First-principles data

[HSE06] LuP5O14 (space group C2/c): theoretical smallest direct band-gap energy E_g,dir = 7.55 eV, theoretical band gap with SOC = 7.46 eV
[HSE06] tetragonal La2YbS4 (space group No. 122): theoretical smallest direct band-gap energy E_g,dir = 1.73 eV, theoretical band gap with SOC = 1.20 eV, theoretical direct band gap with SOC = 1.20 eV
[HSE06] monoclinic CuBSeS (space group No. 9): theoretical smallest direct band-gap energy E_g,dir = 2.37 eV, theoretical band gap with SOC = 2.36 eV
[HSE06] monoclinic K2LaUTe4 (space group No. 10): theoretical smallest direct band-gap energy E_g,dir = 1.22 eV
[HSE06] hexagonal Na3LaMn3O3(AsO4)3 (space group No. 176): theoretical smallest direct band-gap energy E_g,dir = 3.26 eV
[HSE06] orthorhombic Na2Y(CO3)F3 (space group No. 61): theoretical smallest direct band-gap energy E_g,dir = 7.37 eV, theoretical band gap with SOC = 7.37 eV
[HSE06] C9H20Br4ClN (space group I-4): theoretical smallest direct band-gap energy E_g,dir = 4.37 eV, theoretical band gap with SOC = 3.98 eV
[r2SCAN+rVV10] orthorhombic Cs4Au2HI (space group No. 63): theoretical smallest direct band-gap energy E_g,dir = 2.54 eV, theoretical band gap with SOC = 2.27 eV
[HSE06] monoclinic Hg5CrO6 (space group No. 15): theoretical smallest direct band-gap energy E_g,dir = 2.18 eV, theoretical band gap with SOC = 1.99 eV
[HSE06] monoclinic Cs4AcO4 (space group No. 12): theoretical smallest direct band-gap energy E_g,dir = 1.00 eV
[r2SCAN+rVV10] triclinic C22H12S4 (space group No. 2): theoretical smallest direct band-gap energy E_g,dir = 1.73 eV
[r²SCAN] trigonal TlBiCdF6 (space group No. 163): theoretical smallest direct band-gap energy E_g,dir = 4.75 eV, theoretical band gap with SOC = 3.84 eV
[HSE06] orthorhombic ordered W0.5Mo0.5Se2 (space group No. 35): theoretical smallest direct band-gap energy E_g,dir = 1.86 eV, theoretical band gap with SOC = 1.45 eV, theoretical direct band gap with SOC = 1.63 eV; vs experiment: W0.5Mo0.5Se2 (monolayer, P63/mmc): optical gap 1.57 eV (monolayer, 300 K, photoluminescence); W0.5Mo0.5Se2 (alloy, P63/mmc): smallest direct gap 1.56 eV (optical absorption at room temperature)
[HSE06] rhombohedral Sr3YCrO6 (space group No. 167): theoretical smallest direct band-gap energy E_g,dir = 4.72 eV
[r2SCAN+rVV10] Ba2Sr3CaS6 (space group C2/m): theoretical smallest direct band-gap energy E_g,dir = 2.99 eV
[HSE06] orthorhombic ScTeI (space group No. 59): theoretical smallest direct band-gap energy E_g,dir = 1.43 eV, theoretical band gap with SOC = 1.17 eV, theoretical direct band gap with SOC = 1.20 eV
[r2SCAN+rVV10] triclinic C28H24Cu2N6O12 (space group No. 2): theoretical smallest direct band-gap energy E_g,dir = 1.88 eV
[HSE06] monoclinic C7H4CdN4O3 (space group No. 14): theoretical smallest direct band-gap energy E_g,dir = 4.52 eV, theoretical band gap with SOC = 4.51 eV
[r2SCAN+rVV10] monoclinic K5AmTaP4 (space group No. 9): theoretical smallest direct band-gap energy E_g,dir = 0.45 eV, theoretical band gap with SOC = 0.13 eV
[HSE06] PaZrMoO6 (space group P-31c): theoretical smallest direct band-gap energy E_g,dir = 3.04 eV
[HSE06] triclinic C30H30Gd2N2O16 (space group No. 2): theoretical smallest direct band-gap energy E_g,dir = 4.42 eV
[HSE06] triclinic Na2HPO4·H2O (space group No. 2): theoretical smallest direct band-gap energy E_g,dir = 6.83 eV, theoretical band gap with SOC = 6.83 eV
[GW (G0W0@r2SCAN)] Al2TeO6 (space group P42/mnm): theoretical smallest direct band-gap energy E_g,dir = 5.30 eV, quasiparticle renormalization factor Z at the VBM = 0.80, Z factor at the conduction band edge = 0.84, theoretical band gap with SOC = 5.31 eV, theoretical direct band gap with SOC = 5.31 eV
[HSE06] orthorhombic PbLuCuS3 (space group No. 63): theoretical smallest direct band-gap energy E_g,dir = 2.62 eV, theoretical band gap with SOC = 1.96 eV, theoretical direct band gap with SOC = 2.36 eV
[HSE06] monoclinic BaYAgS3 (space group No. 11): theoretical smallest direct band-gap energy E_g,dir = 2.03 eV, theoretical band gap with SOC = 1.96 eV
[HSE06] rhombohedral Mg2Cr3TiS8 (space group No. 166): theoretical smallest direct band-gap energy E_g,dir = 1.61 eV
[HSE06] orthorhombic CsMgPdF6 (space group No. 74): theoretical smallest direct band-gap energy E_g,dir = 2.75 eV
[HSE06] RbHoMgCl6 (space group P-31c) (remark: 4f levels left out): theoretical smallest direct band-gap energy E_g,dir = 6.88 eV
[HSE06] C13H16O3 (space group P21): theoretical smallest direct band-gap energy E_g,dir = 4.88 eV, theoretical band gap with SOC = 4.88 eV
[HSE06] elpasolite Cs2LiCeBr6: theoretical smallest direct band-gap energy E_g,dir = 4.80 eV
[HSE06] triclinic Ag10Ge3S11 (space group No. 2): theoretical smallest direct band-gap energy E_g,dir = 2.08 eV, theoretical band gap with SOC = 1.82 eV
[r²SCAN] CrAsTe (space group Pca21): theoretical smallest direct band-gap energy E_g,dir = 1.13 eV, theoretical band gap with SOC = 0.74 eV